Computed values

- Be13Na in Fm-3c, element: Na: PBEsol, harmonic PBEsol frequency of the lowest zone-center optical mode (imaginary given as negative) 195 cm⁻¹, highest zone-centre vibrational frequency in PBEsol neglecting LO–TO splitting 717 cm⁻¹, minimum phonon wavenumber over wave vectors that double the unit cell (DFT-PBEsol, negative when imaginary) 176 cm⁻¹, largest imaginary phonon frequency from PBEsol (shown as negative, 0 if none) 0 cm⁻¹, maximum lattice vibrational frequency at the PBEsol level 718 cm⁻¹, average phonon frequency (PBEsol) 478 cm⁻¹
- CoNpB4 in P4/mmm: r2SCAN meta-GGA volume 9.9 Å³/atom
- Bi4PbTi3Rb in P6/mmm: r2SCAN meta-GGA volume 31.0 Å³/atom
- PtZrSc in Fddd, spin-unpolarized: DFT (PBE) ρ_calc 8.93 g/cm³, cohesive energy per atom 6.08 eV atom⁻¹, density of states at the Fermi level 1.23 per eV per atom
- HfFe2N3 in R3m: a learned potential, which relaxed it where DFT didn't volume from machine-learning force field relaxation without DFT refinement 11.66 Å³/atom, E_form (relaxed and evaluated with an ML potential) -0.619 eV atom⁻¹, MLIP E_hull (MLIP-relaxed structure) 98 meV atom⁻¹
- PdEuSb in Pnma: r2SCAN meta-GGA ρ_calc 8.85 g/cm³, cohesive energy per atom 4.01 eV atom⁻¹, density of states at the Fermi level 0.82 per eV per atom
- Al8Mn4Mg in I4/mmm: r2SCAN meta-GGA ΔE_f -0.20 eV atom⁻¹
- lithium cyanamide in P42/mnm: r2SCAN meta-GGA ρ_calc 1.67 g/cm³, ΔE vs. competing phases 36 meV atom⁻¹, cohesive energy per atom 4.80 eV atom⁻¹ [experiment: Li2CN2 (tetragonal, I4/mmm): density = 1.51 g/cm³]
- ZrIBr in P21/m: HSEsol volume 30.5 Å³/atom
- GaNi6Fe in Fm-3m: DFT (PBE) largest local moment 2.91 μB, magnetic polarization J 0.72 T, modulus of the electron spin polarization P(E_F) 52 %, energetic preference for ferromagnetism over the lowest-lying alternative ordering 145 meV per magnetic atom
- CuCdO2 in I4/mcm: r2SCAN meta-GGA largest local moment 0.50 μB, magnetic polarization J 0.00 T, energetic preference for ferromagnetism over the lowest-lying alternative ordering -88.1 meV per magnetic atom
- BiCl3 in P-1: r2SCAN+D4 magnetization M 0.00 μB per atom
- TaHf2LuO8 in Fmm2: r2SCAN meta-GGA ρ_calc 10.14 g/cm³, ΔE vs. competing phases 44 meV atom⁻¹, cohesive energy per atom 7.60 eV atom⁻¹
- Cs2LiV3F12 in R-3m: r2SCAN+U ρ_calc 3.90 g/cm³, ΔE vs. competing phases -13 meV atom⁻¹
- barium tetrafluoroborate in C2/m: HSE06 hybrid DFT ΔE_f -3.41 eV atom⁻¹
- rock-salt NaBr in Fm-3m: HSE06 hybrid DFT calculated minimum direct energy gap 5.50 eV [experiment: band gap = 7.1 eV]